With HSEsol, we obtain for Mg₂YSi₂ (No. 123) (remark: without LO-TO splitting) a highest zone-center phonon of 496 cm-1.

Experiment gives unstrained YTaO4 (C2/c) a highest zone-centre phonon of 825 cm⁻¹ (powder, Raman at room temperature). With PBE0, we obtain for M-YTaO₄ (No. 15) (uniaxial strain ∥ [100]: +2%) (remark: without LO-TO splitting) a highest zone-center phonon of 825 cm-1.

With r2SCAN+rVV10, we obtain for Pb2STe (Pmn21) (remark: without LO-TO splitting) a highest zone-center phonon of 178 cm-1.

Calculations on MgHg₄S₄Se (No. 160) ((0001)-plane biaxial strain: +1.6%) with BEEF-vdW (remark: without LO-TO splitting) yield a highest zone-center phonon of 335 cm-1.